DFT results

[PBEsol] anatase titanium(IV) oxide (I4₁/amd, no. 141), pressure: 12 GPa: calculated band-gap energy = 1.94 eV; vs experiment: TiO2 (anatase, I41/amd) at ambient pressure: band gap 3.23 eV
[HSE06@PBE] ordered BaS₀.₅Te₀.₅ (R3̄m, no. 166): calculated band-gap energy = 2.30 eV
[PBEsol] B1 rubidium chloride, +3% (001) biaxial strain: calculated band-gap energy = 4.71 eV; vs experiment: unstrained RbCl (rocksalt, Fm-3m): band gap 8.2 eV (80 K, direct, Γ15(3/2)-Γ1 interband threshold, optical absorption)
[r²SCAN] TiW₆ (Fmmm, no. 69), +2.4% (001) biaxial strain: calculated band-gap energy = 0.00 eV
[LDA] PtSeS (P3̄m1, no. 164): calculated band-gap energy = 0.00 eV
[GW (G0W0 from PBE)] 2H-WSSe (P63mc): calculated band-gap energy = 1.14 eV; vs experiment: WSSe (P3m1): optical gap 1.84 eV (film, 1 layer, photoluminescence band centre)
[PBE] HfWC₂ (R3̄m, no. 166), under uniaxial strain of -2% in the [11̄00] direction: calculated band-gap energy = 0.00 eV
[PBEsol] AsGaS₂Te (Imm2, no. 44): calculated band-gap energy = 0.00 eV
[WC] TaHf₇Si₈ (Pmmm, no. 47): calculated band-gap energy = 0.00 eV
[HSE06] ordered In₀.₇₅Ga₀.₂₅P₀.₅As₀.₅ (P4̄m2, no. 115), [100]–[001] shear strain: +4.5% (remark: doubtful: the step to a band edge, which was taken from another method's bands, may not hold here): calculated band-gap energy = 0.39 eV
[LDA] GaAl₅P₃As₃ (P3m1, no. 156), +1% (0001) biaxial strain: calculated band-gap energy = 1.34 eV
[SCAN] MoSi₂C₃ (P3m1, no. 156): calculated band-gap energy = 0.00 eV
[PBEsol] Cd4Zn4Te7Se (P3m1): calculated band-gap energy = 0.76 eV
[PBEsol] EuAgBi (P6₃/mmc, no. 194): calculated band-gap energy = 0.00 eV
[HSE06@PBE] Pb₃HfF₁₀ (Pmmm, no. 47): calculated band-gap energy = 4.60 eV
[LDA] GaAlAs2 (Ima2): calculated band-gap energy = 0.55 eV
[r²SCAN] PtAu (P6̄m2, no. 187), +2.25% (0001) biaxial strain: calculated band-gap energy = 0.00 eV; vs experiment: unstrained Au0.5Pt0.5 (alloy): band gap 0 eV (metallic, no gap)
[r²SCAN0] NaV₂O₅ (Pmmn, no. 59), relaxed from the Pmn2_1 phase: calculated band-gap energy = 2.04 eV; vs experiment: optical gap 0.9 eV (single crystal, 300 K, ellipsometry)
[HSE06@PBE] arsenic(III) selenide, nanosheet: calculated band-gap energy = 1.15 eV
[RPBE] TaNbN (P3m1): calculated band-gap energy = 0.00 eV
[revPBE+D3(BJ)] Sr3CaHF7 (Amm2): calculated band-gap energy = 5.35 eV
[LDA] Ti2CO2 (I-4m2), +2.4% biaxial strain in the (110) plane, other dimensions held: calculated band-gap energy = 0.80 eV
[PW91] Ta₂Nb₂CuAgAl₁₀ (I4/mmm, no. 139), +3% (001) biaxial strain: calculated band-gap energy = 0.00 eV
[PBE+D3] Rb₃HI₂ (P4/mmm, no. 123): calculated band-gap energy = 3.01 eV
[HSE06@PBE] HfZrO4 (P-4m2), at 3 GPa: calculated band-gap energy = 6.32 eV
[PBEsol] SrBi₂O₆ (P3̄1m, no. 162), under uniaxial strain of +1.5% in the [0001] direction: calculated band-gap energy = 1.30 eV; vs experiment: unstrained SrBi2O6 (PbSb2O6 type, P-31m): band gap 1.93 eV
[AM05] ZrTi₂Zn₂Sn₂ (Fmmm, no. 69), -3% (010) biaxial strain: calculated band-gap energy = 0.00 eV
[GW (G0W0 from PBE)] Mg2Si (Fm-3m): calculated band-gap energy = 0.63 eV; vs experiment: band gap 0.77 eV (cubic)
[HSE06] c-zirconium oxide: calculated band-gap energy = 5.05 eV; vs experiment: band gap 5.8 eV (cubic fluorite, indirect)
[PBE] RhCuAl₄ (P4/mmm, no. 123): calculated band-gap energy = 0.00 eV
[PBEsol] InAl₂As₂Sb (Imm2, no. 44), under uniaxial strain of +1.6% in the [010] direction: calculated band-gap energy = 0.53 eV
[PBE] niobium(IV) carbide (P3m1, no. 156): calculated band-gap energy = 0.00 eV; vs experiment: NbC (NaCl type, Fm-3m): band gap 0 eV (a metal, no gap)